r²SCAN+U run on monoclinic Li2Ni3O5 in No. 12 (remark: the magnetic order is undecided) finished: largest local moment = 1.41 μB, saturation magnetisation μ_0M_s = 0.27 T, abs((N_↑ − N_↓)/(N_↑ + N_↓)) at EF = 100 %, E(lowest non-FM order) − E(FM) = -18 meV per magnetic atom
r²SCAN run on tetragonal Nb5N4 in No. 139 finished: mass density = 7.91 g/cm^3, energy relative to the most stable decomposition products = 145 meV/atom, atomisation energy per atom = 6.80 eV atom⁻¹, DOS at EF = 0.48 per eV per atom
r²SCAN run on tetragonal BaZrN2 in No. 129 finished: formation enthalpy = -1.53 eV atom⁻¹
r²SCAN run on tetragonal InAlSn in No. 129 finished: magnetic moment = 0.00 μB per atom
r²SCAN run on orthorhombic CsAsO3 in No. 57 finished: magnetic moment = 0.00 μB per atom
r²SCAN run on hexagonal Co3Rh2Pt in No. 182 finished: modulus of rigidity (G) = 104 GPa, modulus of elasticity = 273 GPa
r²SCAN run on Ni11Sb in P-3m1 finished: formation enthalpy = 0.01 eV atom⁻¹
r²SCAN+rVV10 run on monoclinic AgPtSe2 in No. 11 finished: mass density = 9.53 g/cm^3, energy relative to the most stable decomposition products = 28 meV/atom, atomisation energy per atom = 3.98 eV atom⁻¹, DOS at EF = 0.20 per eV per atom
r²SCAN+rVV10 run on monoclinic Cu3SnO4 in No. 14 (remark: the magnetic order is undecided) finished: magnetic moment = 0.12 μB per atom
r²SCAN+rVV10 run on monoclinic SnIr2O7 in No. 6 (remark: the magnetic order is undecided) finished: magnetic moment = 0.03 μB per atom
r²SCAN+rVV10 run on monoclinic HfSbPS6 in No. 14 finished: mean atomic volume = 26.2 Å3/atom
r²SCAN run on cubic TiMnRu2 in No. 225 finished: mass density = 9.06 g/cm^3, atomisation energy per atom = 5.58 eV atom⁻¹, DOS at EF = 0.698 per eV per atom
r²SCAN run on Cu3SiO3 in Pmc21 finished: magnetic moment = 0.00 μB per atom
r²SCAN+U run on monoclinic CoMn2O5 in No. 4 finished: largest local moment = 2.61 μB, saturation magnetisation μ_0M_s = 0.42 T, E(lowest non-FM order) − E(FM) = -35 meV per magnetic atom
r²SCAN+rVV10 run on trigonal WFeBi2 in No. 156 finished: mean atomic volume = 24.7 Å3/atom
r²SCAN run on hexagonal tungsten mononitride in No. 186 finished: mass density = 16.21 g/cm^3, energy relative to the most stable decomposition products = 216 meV/atom, atomisation energy per atom = 6.64 eV atom⁻¹, DOS at EF = 0.39 per eV per atom; vs experiment: WN (hexagonal, P-6m2): density 15940 kg/m³
r²SCAN run on (211) cubic Si7C surface in No. 215 finished: surface energy σ = 1.23 J m⁻²
HSE run on monoclinic Al3V2O8 in No. 4 finished: Young's modulus calculated with HSE06 = 327 GPa, elastic shear modulus μ at the HSE06 level = 130 GPa, elastic bulk modulus = 228 GPa
r²SCAN run on (100) orthorhombic Ti2TcO6 surface in No. 44 finished: surface energy σ = 0.88 J m⁻²
r²SCAN+rVV10 run on (101) orthorhombic NaCdBi surface in No. 62 finished: WF = 3.40 eV
r²SCAN+U run on orthorhombic Sr(VO)2(PO4)2 in No. 43 (remark: the magnetic order is undecided) finished: largest local moment = 0.75 μB, saturation magnetisation μ_0M_s = 0.14 T, E(lowest non-FM order) − E(FM) = 0.0 meV per magnetic atom; vs experiment: ordered moment 0.9 μB (powder, for V, 1.8 K, saturation magnetization per V)
r²SCAN run on trigonal Fe9Pd3N2 in No. 164 finished: formation enthalpy = -0.09 eV atom⁻¹
r²SCAN+U run on rhombohedral Na4Fe2Mo3O14 in No. 160 finished: mass density = 3.79 g/cm^3, energy relative to the most stable decomposition products = 51 meV/atom
r²SCAN run on orthorhombic magnesium metasilicate in No. 69 finished: mass density = 2.10 g/cm^3, energy relative to the most stable decomposition products = 191 meV/atom, atomisation energy per atom = 5.86 eV atom⁻¹; vs experiment: MgSiO3 (enstatite, Pbca): density 3190 kg/m³